Computed values

Ir₂Al₉ (P2₁/c) was studied in PBE, where its mean atomic volume equals 16.4 A^3/atom. Measurements on it find a volume of 16.23 Å³/atom (diffraction).

Within r2SCAN, InAlB2N4 (Pm) is found to have a lattice parameter along the a axis of 4.985 Å, a b of 2.753 Å, a unit cell dimension c of 6.117 Å, a crystal density of 4.441 g/cc, an avg. NN distance rNN of 1.614 Å and a β angle of the conventional unit cell of 102.2 °.

V₇AgO₁₂ (C2/m) was studied in PBE+U, where its net spin moment equals 0.00 μB/atom.

Within GFN1-xTB (tight binding), beta-Si₃N₄ (biaxial ε∥ = -1.5%, (0001) plane) is found to have a hole eff. mass (directional harmonic avg.) of 1.635 m₀, an energy relative to the unstrained structure of 6.605 meV/atom and a direction-averaged in-plane stress σip (positive for tension) of -6.306 GPa.

CuGaBTe₄ (I-4) (-3% uniaxial strain parallel to [001]) was studied in r2SCAN+D3(BJ), where its DOS near EF (about ±0.2 eV) equals 0.407 states/eV per atom.

Within PBEsol, Au₃In (P-3m1) is found to have a mean atomic volume of 18.5 A^3/atom. Experiment gives Au3In (Pmmn) a volume of 17.98 Å³/atom (diffraction).

Within PBE, Cs₂O (R-3m) (remark: doubtful) is found to have a direction-averaged optical dielectric constant of 4.607 and an isotropically averaged refractive index n(λ → ∞) of 2.147.

W₃MoIr₂Cu₂ (Pm) (biaxial ε∥ = +3%, (010) plane) was studied in PBEsol, where its DOS near EF (about ±0.2 eV) equals 0.784 states/eV per atom, its energy relative to the unstrained structure equals 39.82 meV/atom and its direction-averaged in-plane stress σip (positive for tension) equals 13.82 GPa.

Within HSE06@PBE, spinel CdAl2O4 (Fd-3m) is found to have a calculated direct band gap of 4.402 eV.

NbZr₃O₈ (P-4m2) was studied in PBEsol, where its mean atomic volume equals 10.9 A^3/atom.

c-HfO₂ was studied in PBEsol, where its lattice parameter along the a axis equals 5.021 Å, its crystal density equals 11.05 g/cc and its avg. NN distance rNN equals 2.174 Å. Measurements on HfO2 (Fm-3m) find a = 5.11 Å (cubic) and a density of 10.3 g/cm³ (fluorite, high-temperature phase).

Within PBEsol, Sc₃Al₂N₅ (R-3m) (biaxial ε∥ = -1.5%, (0001) plane) is found to have a mean atomic volume of 9.8 A^3/atom.

Within PBEsol, In₂GaP₂As (P3m1) is found to have an E_f of -0.22 eV atom⁻¹.

TlAs (Pm-3m) was studied in SevenNet-0 (machine-learned potential), where its E_f equals 0.30 eV atom⁻¹.

Within LDA (VWN), HfZrN₂ (P4/mmm) (same cell size and shape as HfZrC₂) is found to have a DOS near EF (about ±0.2 eV) of 0.345 states/eV per atom and an average vF of 9.186 10⁵ m/s.

A sheet of TaSnS4 (on the lattice of TaSnSe4) was studied in PBE, where its DOS near EF (about ±0.2 eV) equals 0.270 states/eV per atom.

ScIn₃O₆ (P-3m1) (+0.8% uniaxial strain parallel to [11-20]) was studied in SevenNet-0+D3(BJ) (machine-learned potential), where its mean atomic volume equals 13.4 A^3/atom.

In₆Te₂Se₃S (Cm) (biaxial ε∥ = -3%, (010) plane) was studied in PBE+D3(BJ), where its energy relative to the unstrained structure equals 9.508 meV/atom and its direction-averaged in-plane stress σip (positive for tension) equals -1.692 GPa.

Within PBE, InGa2N3 (Cm) (+1% biaxial strain in the (100) plane) is found to have a hole eff. mass (directional harmonic avg.) of 0.202 m₀, an energy relative to the unstrained structure of 2.129 meV/atom and a direction-averaged in-plane stress σip (positive for tension) of 2.679 GPa.

Within vdW-DF-cx, ZrO2 (P42/nmc) is found to have a mean atomic volume of 11.2 A^3/atom. In experiments on it, the volume is 11.16 Å³/atom (diffraction).

Li₄CuAsF₃ (P6/mmm) (+2.25% uniaxial strain parallel to [0001]) was studied in PBE, where its DOS near EF (about ±0.2 eV) equals 0.459 states/eV per atom.

Within PBEsol, Si3C2Ge (Cmc21) (at 4 GPa) is found to have a mean atomic volume of 12.7 A^3/atom.

Mo₄SSe₇ (Pm) (+1.2% uniaxial strain parallel to [100]) was studied in rev-vdW-DF2, where its hole eff. mass (directional harmonic avg.) equals 0.925 m₀, its energy relative to the unstrained structure equals 1.479 meV/atom and its uniaxial stress σ (positive in tension) equals 1.877 GPa.

Within GFN1-xTB (tight binding), SiC (R-3m) is found to have a lowest Γ-point phonon frequency excluding acoustic modes (imaginary reported as negative) of 202.4 cm-1.